Simulation summary

| Crystal | Space group | System | measured | Theory | Result |
|---|---|---|---|---|---|
| Pt₂Au₄Ge | I4/mmm, No. 139 | - | - | G0W0 from r2SCAN | G0W0 quasiparticle lifetime of electrons 2 eV above the Fermi level 12.7 fs; G₀W₀ IMFP for 2 eV electrons 13.8 nm; G₀W₀ IMFP for 5 eV electrons 2.7 nm; τ_h at 2 eV (G₀W₀) 13.7 fs; G0W0 hole inelastic mean free path at 2 eV 3.8 nm |
| ZnSnSe₃ | I-42d, No. 122 | - | - | r2SCAN+rVV10 | computed lowest direct bandgap 1.24 eV |
| KNbS₂ | P6₃/mmc, No. 194 | - | volume 19.65 Å³/atom (diffraction) | r²SCAN | volume 20.1 Å³/atom |
| LaIn14As | P4/mmm | wavelength: 532, thickness: 10 | - | r2SCAN+rVV10 | plasma energy (minimum over polarisation directions) 2.36 eV; ω_p,mid/ω_p,max (principal values) 1; R at 532 nm 88 %; plasmonic quality factor −ε_1/ε_2 at 532 nm 2.56; CIE L* 95; CIE a* 0.00 |
| TlAlGeSiO₆ | I4₁/a, No. 88 | temperature: 300 | - | Boltzmann equation in r2SCAN | directionally averaged lattice thermal conductivity κ_L at 300 K from the r2SCAN phonon BTE 0.99 W/(m·K); smallest principal value of the lattice thermal conductivity tensor at 300 K from the Boltzmann transport equation with r²SCAN 0.96 W/(m·K); κ_L anisotropy (max/min) at 300 K from the r²SCAN phonon BTE 1.08; average frequency-normalised phonon broadening at 300 K at the r2SCAN level 6.1 %; off-diagonal share of κ_lat at 300 K with the r2SCAN meta-GGA 70 % |
| Ca₃HfSn₂N₆ | P-3m1, No. 164 | - | - | HSE06 with spin-orbit coupling where it matters, over all directions | conduction-band effective mass 0.63 m0 |
| CoRh₂O₄ | Pnma, No. 62 | - | - | r2SCAN+U | bulk modulus 202 GPa |
| Nb₂MoO₈ | Cm, No. 8 | - | - | r2SCAN+rVV10 | formation energy from the elements -2.58 eV per atom |
| YCu₂ScTe₄ | P2/m, No. 10 | - | - | HSE06 | computed lowest direct bandgap 1.15 eV |
| Y₂TeS₂ | P-3m1, No. 164 | - | - | HSE06 | computed lowest direct bandgap 2.90 eV; bandgap calculated with spin–orbit coupling (SOC) 2.31 eV |
| ZnHf₂S₄ | Fd-3m, No. 227 | - | - | r2SCAN, from the optical spectrum | free-carrier plasma energy 3.27 eV |
| LuHfN2 | P4/mmm | - | - | r²SCAN | net magnetic moment μ 0.00 μB per atom |